First-principles data

r2SCAN predicts that NbWO4 (P21) has a density of 8.24 g/cm³, an energy above competing phases of 52 meV/atom and a cohesive energy of 6.72 eV/atom. r2SCAN gives BaP2N4 (P6322) a shear modulus of 87 GPa and a Young's modulus of 221 GPa. PBE predicts that CsTlSiO4 (Cc) has a net moment of 0.00 μB per atom. r²SCAN+rVV10 gives RbScSe2 (P63/mmc) a net moment of 0.00 μB per atom. r2SCAN predicts that Au2In3Sb (Pn-3m) has a net moment of 0.00 μB per atom. PBE gives TiZnSb (P4/nmm) a volume of 19.6 Å³ per atom. r2SCAN predicts that Gd2Pd3Pt3 (Im-3m) has an energy of formation of -0.93 eV per atom. DD-r²SCANH with spin-orbit coupling gives barium metaborate (P21/c) a computed band gap of 9.13 eV. Experimentally, BaB2O4 (β, R3c) has a band gap of 6.2 eV. PBE gives BeSiO3 (R-3c) a computed least direct gap of 5.68 eV. r²SCAN+rVV10 predicts that Cs2TlCl6 (Fm-3m) has a bulk modulus of 18 GPa. r2SCAN predicts that Li4CuZnO4 (Pmm2) has a largest atomic moment of 0.64 μB, a magnetisation of 0.00 T and a lead of parallel spins over the best other order of -2 meV per magnetic atom. r2SCAN gives Zr2FeCo3Si4 (P-4m2) a bulk modulus of 198 GPa. r²SCAN+rVV10 gives protactinium(IV) chloride (I41/amd) a density of 4.71 g/cm³, an energy above competing phases of -123 meV/atom and a cohesive energy of 4.72 eV/atom. In the lab, it shows a density of 4.72 g/cm³ (ThCl4 type, body-centred tetragonal, X-ray density, X-ray diffraction). r2SCAN gives Ti2MnCo (Fm-3m) (NM calculation) a bulk modulus of 199 GPa. r²SCAN+U ΔSCF, scaled to measurement predicts that Sr2Lu6O11 (P1) has an estimated energy of Eu²⁺'s lowest 4f-5d absorption of 2.21 eV. r2SCAN predicts that MnRh2H3 (Cmmm) has a largest atomic moment of 3.55 μB, a magnetisation of 0.00 T, a size of the spin polarisation at Fermi level of 0.0 % and a lead of parallel spins over the best other order of -69 meV per magnetic atom. r2SCAN gives NaBiO2 (C2/c) (metal: Na) a reduction limit against Na of 1.38 V, a capacity for Na of the first step of reduction of 102 mAh/g, an oxidation limit against Na of 2.21 V and a capacity for Na of the first step of oxidation of 20 mAh/g. HSE06+D3 predicts that CaZn2BiSb (P3m1) has a net moment of 0.00 μB per atom. HSE06 predicts that La4Ag6O4Se5 (I4/mmm) has a computed least direct gap of 1.19 eV. r²SCAN+U predicts that MgFe2F7 (P-1) has a density of 3.82 g/cm³ and an energy above competing phases of 28 meV/atom. r²SCAN+rVV10 gives NiTaTe (P21/m) a density of 10.33 g/cm³, a cohesive energy of 5.52 eV/atom and a states at Fermi level of 0.564 per eV per atom. HSE06+D3 predicts that RbSnF3 (R3m) has an energy of formation of -2.54 eV per atom. HSEsol gives strontium diiodide (Pbca) a net moment of 0.00 μB per atom. r²SCAN+rVV10 predicts that NaSb (P21/c) has a volume of 29.2 Å³ per atom. Experimentally, NaSb (P21/c) has a volume of 29.80 Å³/atom (diffraction).